O20PdTi9 (I-4) / r2SCAN+U / shear modulus: 63 GPa / Young's modulus: 171 GPa
Al2Si3Tb2 (R-3m) / r²SCAN / volume: 22 Å³ per atom
sulvanite-type Cu3Te4V (P-43m) / r²SCAN / volume: 26 Å³ per atom
Ti2InN (P63/mmc), (10-10) surface / r²SCAN (remark: on (10−10), with the saddle 0.34 eV below the gas) / barrier to splitting gaseous H2O in r2SCAN: 0.00 eV
Al2As2CsIr4 (P4/mmm) / r²SCAN / volume: 19 Å³ per atom
Cs3LuAs2 (Ibam) / r²SCAN / formation energy: -0.9 eV per atom
MoOsSi (Pnma) / r²SCAN / largest atomic moment: 0.73 μB / magnetisation: 0.00 T / size of the spin polarisation at Fermi level: 0.00 % / lead of parallel spins over the best other order: -20 meV per magnetic atom
Li32ScHf15N31 (Cm), neutral N vacancy, N-rich / r²SCAN / formation energy: 4.6 eV
WTeO6 (P-3m1) / r2SCAN+U / energy of a vacancy of O in a face: -0.68 eV
Cl14Ni14RbSi14Y21 (P-3) / r2SCAN+rVV10 / density: 4.07 g/cm³ / energy above competing phases: -40 meV/atom / cohesive energy: 5.27 eV/atom / states at Fermi level: 0.40 per eV per atom
O24P6Sn5 (R3) / HSE / computed least direct gap: 5.62 eV / computed band gap with spin-orbit coupling: 5.29 eV
GaLi2Pt (F-43m) / r²SCAN / bulk modulus: 92 GPa
CdGeIn2N4 (Pmn2_1) / r²SCAN / volume: 14 Å³ per atom
BBe4CuTe6 (C222) / HSE06 with spin-orbit coupling / excess of the least direct gap over the band gap by HSE06 with spin-orbit coupling: 0.00 eV / narrowing of HSE06's band gap by spin-orbit coupling: 0.24 eV
KLiTa4Te3 (Cmcm) / r²SCAN / volume: 25 Å³ per atom
Ca7Ge6La4 (C2/m) / r²SCAN / density: 4.22 g/cm³ / energy above competing phases: 71 meV/atom / cohesive energy: 3.86 eV/atom / states at Fermi level: 0.21 per eV per atom
B25C6N25 (Imm2) / the study of doping limits (r2SCAN+rVV10, against HSE06's band edges) / p-type doping limit above the valence-band top: -1.02 eV / n-type doping limit below the conduction-band bottom: -0.42 eV
Be4Te5Zn (R3m) / r²SCAN / formation energy: -0.5 eV per atom
Au2CoFe6(001) slab (I4/mmm), slab: large / r²SCAN / adsorption energy of F by r2SCAN: 0.56 eV
FH5K6S4Si2 (P1) / HSE / computed band gap: 4.5 eV
FFeN70W4 (P1) / r2SCAN+rVV10 / volume: 14 Å³ per atom
NdOsSi (P4/nmm) / r2SCAN+rVV10 / density: 9.79 g/cm³ / energy above competing phases: -32 meV/atom / states at Fermi level: 0.66 per eV per atom
NaO3Pa(010) slab (Pnma) / r²SCAN (remark: may be polar) / surface energy: 1.5 J/m²
LiBa2Sn (Pnma) / r²SCAN / shear modulus: 11 GPa / Young's modulus: 27 GPa
BN (P3m1) / HSE / computed least direct gap: 8.22 eV; vs measured: BN (hexagonal (h-BN), P63/mmc): smallest direct gap 6.4 eV (film, 300 K, photocurrent spectroscopy)
Br2Cd2Sb (P2_1/c) / r2SCAN+D4 / density: 5.28 g/cm³
Ca2O4V (Pbam) / HSE (remark: the magnetic order is undecided) / magnetic moment: 0.1 μB per atom
LuTiO3 (Pnma) / r2SCAN+U / shear modulus: 75 GPa / Young's modulus: 199 GPa
B2CoFe4Si (I4/mcm) / r²SCAN / largest atomic moment: 2.27 μB / magnetisation: 1.52 T / size of the spin polarisation at Fermi level: 54 % / lead of parallel spins over the best other order: 17 meV per magnetic atom; vs measured: B2CoFe4Si (alloy, tetragonal Cr5B3 type, I4/mcm): saturation moment per atom 0.905 μB (5 K, SQUID magnetometry)
Li3CuF6 (R-3) / r2SCAN+U (remark: the magnetic order is undecided) / largest atomic moment: 1.23 μB / magnetisation: 0.00 T / lead of parallel spins over the best other order: -1 meV per magnetic atom
GaSbTi (P4/nmm) / r²SCAN / volume: 19 Å³ per atom
B-Nb2O5 / GGA-PBEsol / shear modulus: 60 GPa / Young's modulus: 153 GPa; vs measured: Nb2O5 (P2/m): shear modulus 58.5 GPa (polycrystal, 295 K, sonic resonance); Nb2O5 (phase not stated): Young's modulus 150 GPa (ceramic, 293 K, hot pressed, approximate)